Calculated properties

zinc-blende boron monoarsenide, biaxial ε_∥ = -1.6%, (001) plane; RPBE; computed band gap E_g: 1.27 eV [experimental value: unstrained BAs (cubic (zinc blende), F-43m): band gap 1.82 eV (single crystal, 300 K, UV-visible absorption)]
HfZrSnS6 (P3m1, No. 156); PBE; computed band gap E_g: 0.00 eV
CoNiGe2 (Pmn21, No. 31); r2SCAN+rVV10; computed band gap E_g: 0.00 eV
CdZn2Se3 (Cm, No. 8), atomic ordering with Imm2 symmetry; HSE06@PBE; computed band gap E_g: 1.70 eV
In3GaP3As (Pmm2, No. 25), biaxial ε_∥ = +2.4%, (001) plane; HSE06@PBE; computed band gap E_g: 1.03 eV
HfZrNi2Sn2 (R3m), +1% uniaxial strain along [0001]; GW (G0W0@PBE); computed band gap E_g: 0.84 eV
zinc-blende HfC (F-43m), +1.5% uniaxial strain along [001]; HSE06@PBE; computed band gap E_g: 0.95 eV
Pb2HfTiO6 (P4/mmm); PBE; computed band gap E_g: 1.71 eV
SbBAs2 (P-3m1, No. 164); optB88-vdW; computed band gap E_g: 0.00 eV
Ge4SSeTe2 (C2/m, No. 12), under 1 GPa pressure; LDA; computed band gap E_g: 0.00 eV
MnP-type platinum monosilicide, under uniaxial strain of -1% in the [010] direction; PBE; computed band gap E_g: 0.00 eV [experimental value: unstrained PtSi (B31, Pnma): band gap 0 eV (a metal, no gap)]
K2SnTe3 (Cmce, No. 64), biaxial ε_∥ = -1.5%, (010) plane; GLLB-SC; computed band gap E_g: 1.96 eV